{"formula": "CaN2 (calcium diazenide)", "sg": "I4/mmm", "case": "(100) slab, d_slab = 5.3 Å", "xc": "r2SCAN", "work function [eV]": 2.52}
{"formula": "(11-20)-oriented CoCu surface", "sg": "P-6m2", "case": "d_slab = 12.3 Å", "xc": "PBE", "work function [eV]": 4.45}
{"formula": "In3GaSe3S", "case": "lead substitutional on indium (next to 1 In, 1 S and 2 Se) in a sheet, Pb doping level: 8.33%", "xc": "rev-vdW-DF2", "work function [eV]": 5.04}
{"formula": "TiGeSi", "sg": "F222", "case": "(110) surface, 4.2 Å film", "xc": "PBEsol", "remark": "doubtful", "work function [eV]": 3.92}
{"formula": "TaSe2 (tantalum diselenide)", "case": "niobium substitutional on tantalum in a sheet, 1 out of 12", "xc": "r2SCAN", "work function [eV]": 4.91}
{"formula": "(110)-oriented WGeSi surface", "sg": "I4mm", "case": "d_slab = 7.0 Å", "xc": "PBE", "work function [eV]": 4.36}
{"formula": "Mg4GaBi", "sg": "R-3m", "case": "(11-20) surface, 9.3 Å film", "xc": "PBEsol", "work function [eV]": 3.66}
{"formula": "SnSiS2Te2", "sg": "Pm", "case": "nanosheet, 1-layer", "xc": "PBE+D3(BJ)", "remark": "doubtful", "work function [eV]": 5.14}
{"formula": "CuZnAl4", "sg": "I422", "case": "(100) surface, 12.4 Å film", "xc": "PBE", "work function [eV]": 4.32}
{"formula": "HfZrSe3Te", "sg": "Pm", "case": "nanosheet, 2-layer slab", "xc": "LDA", "work function [eV]": 5.24}
{"formula": "(110)-oriented PtCu3 surface", "sg": "Pmmm", "case": "d_slab = 8.7 Å", "xc": "PBEsol", "work function [eV]": 5.04}
{"formula": "Ti2CTe2", "sg": "I4/mmm", "case": "nanosheet, 3-layer slab", "xc": "LDA", "work function [eV]": 4.78}
{"formula": "(111)-oriented Zr3Al surface", "sg": "Pm-3m", "case": "d_slab = 7.6 Å", "xc": "PBE", "work function [eV]": 4.01}
{"formula": "2H-TaS2", "sg": "P63/mmc", "case": "sheet, 2 layers", "xc": "LDA", "work function [eV]": 6.07, "measured": "TaS2 (P63/mmc): work function = 5.6 eV"}
{"formula": "NiClI", "sg": "R3m", "case": "nanosheet, 3-layer slab", "xc": "r2SCAN+rVV10", "remark": "doubtful", "work function [eV]": 4.47}
{"formula": "(11-20)-oriented ordered CdS0.6Se0.4 surface", "sg": "R-3m", "case": "d_slab = 5.9 Å", "xc": "PBE", "work function [eV]": 5.00}